Compound; Symmetry; System; Method; Result; measured
MgCa4Sr; P4/mmm; -; DFT-LDA; density of states within about 0.2 eV of the Fermi level 1.185 states/eV per atom; -
TiS; P-6m2; 8 GPa; hybrid DFT (HSE06); volume 13.8 Å³ per atom; TiS (R-3m) at ambient pressure: volume = 14.86 Å³/atom (diffraction)